vdW-DF-cx run on (110)-oriented Ni3AuZn2 surface (P4/mmm), 4.0 Å film (remark: doubtful: it includes the strain energy of another functional's geometry) finished: surface energy = 2.05 J/m2
HISS run on GaAl4N2As3 (R3m), (11-20) surface, 5.5 Å film (remark: doubtful: it includes the strain energy of another functional's geometry) finished: surface energy = 0.54 J/m2
HSE06 run on HfZr2Ti3N6 (P2/m), C(N) center (next to 4 Ti and 2 Zr), 1 in 12 finished: substitution energy = 1.13 eV
PBEsol run on MgZrPdCu (F-43m) finished: density of states within about 0.4 eV of the Fermi level = 0.659 states/eV per atom
HISS run on YPtPdIn, film with its surfaces parallel to the (110) planes, about 12 Å thick finished: density of states within about 0.2 eV of the Fermi level = 0.434 states/eV per atom
PET-OMat-S (machine-learned potential) run on La3In4Ge (I4/mcm), Si substituting for Ge, 1 in 4 finished: substitution energy = 0.46 eV
HSE06 run on Fe2CoNi3 (P-3m1) (remark: doubtful: the cells may be in different spin or electronic states, so their differences needn't come from the stated change) finished: density of states within about 0.2 eV of the Fermi level = 0.499 states/eV per atom, spin polarisation near the Fermi level = -60.87 %, largest spin moment on one atom = 3.099 μB
SCAN run on InGaAl2N4 (I-42m), neutral V(In) center, 40-atom cell, from the pure elements (remark: doubtful: it includes the strain energy of another functional's geometry) finished: formation energy = 5.60 eV
LDA run on Ca2Pd3AuSi4 (P-4m2), neutral V(Pd) center (site 3 of 3), 40-atom cell, from the pure elements (remark: doubtful: it includes the strain energy of another functional's geometry) finished: formation energy = 1.94 eV
HISS run on Sc2Te3 (R-3c) finished: calculated band gap = 1.15 eV
r²SCAN+rVV10 run on VSnPt2Se8 (P2/m), Bi(Sn) center, 1 in 4 finished: lattice constant a = 6.549 Å, lattice constant b = 3.719 Å, lattice constant c = 10.89 Å, mean distance from the doped site to its 6 nearest neighbours = 2.843 Å, change in volume per atom = 0.980 %
rVV10 run on gamma-GaSe (R3m), V substituting for Se (site 2 of 2), 1 in 14 (remark: doubtful: the run may have ended in a false, metastable or unconverged electronic or spin state) finished: calculated widest gap near the Fermi level = 0.253 eV, calculated gap between filled and empty levels = 0.000 eV; vs experimental value: undoped GaSe (R3m): band gap = 2.0 eV
rVV10 run on SiBiTe3 (P-31m), sheet, 1 layer finished: ionization energy = 5.47 eV
r²SCAN run on GaBAs2 (Fmm2), neutral Cu(i) center, 32-atom cell finished: largest shift of a host atom = 0.137 Å
r²SCAN run on PtAg2 (P2/m) finished: formation energy = -0.04 eV/atom
rSCAN run on Y3Ag3Si2Ge (P31m) finished: density of states within about 0.4 eV of the Fermi level = 0.155 states/eV per atom
PBEsol run on ZrNi4P2 (P42/mnm) finished: formation energy = -0.91 eV/atom
PET-OMat-S (machine-learned potential) run on LaTlInBiSe4 (P2/m) finished: formation energy = -0.90 eV/atom
TM run on Hg3CdS2Te2 (Cm) finished: density of states within about 0.4 eV of the Fermi level = 0.087 states/eV per atom
r²SCAN run on Ti2AlC MAX phase (P63/mmc), Cd(Ti) center, 1 in 16 finished: density of states within about 0.4 eV of the Fermi level = 0.433 states/eV per atom
r²SCAN-L run on Ta2PdS6 (C2/m), C(S) center (site 3 of 3), 1 in 18 finished: density of states within about 0.4 eV of the Fermi level = 0.217 states/eV per atom
PBEsol run on Sr3RuC4 (C2/m), (010) surface, 7.5 Å film finished: density of states within about 0.2 eV of the Fermi level = 0.557 states/eV per atom
OFR2 run on Zr2TiPt9 (P-3m1) (remark: doubtful: it includes the strain energy of another functional's geometry) finished: formation energy = -0.99 eV/atom
r²SCAN run on Mg3BN3 (P63/mmc), Se(N) center (5-fold site), 1 in 24 (remark: doubtful) finished: substitution energy = 1.85 eV